Within revPBE, alpha-elemental tin is found to have a theoretical band gap of 0.00 eV. Experiment gives it a band gap of 0 eV (at an unstated temperature).
Within DFT-PBEsol, delta′-niobium(III) nitride is found to have an a of 2.959 angstrom and a length of lattice vector c of 5.509 angstrom. Measurements on it find a = 2.968, c = 5.535 Å (δ (NbN II), hexagonal, X-ray powder diffraction).
Within DFT-PBE, the (10-10) surface of Ir3CuCo2Al6 [P-3m1] (10.9 Å film) is found to have an E_surf of 2.05 J/m2.
Within DFT-PBEsol, a (110) slab of beta-PbLi (slab thickness = 12.4 Å) is found to have a work function φ of 3.73 eV.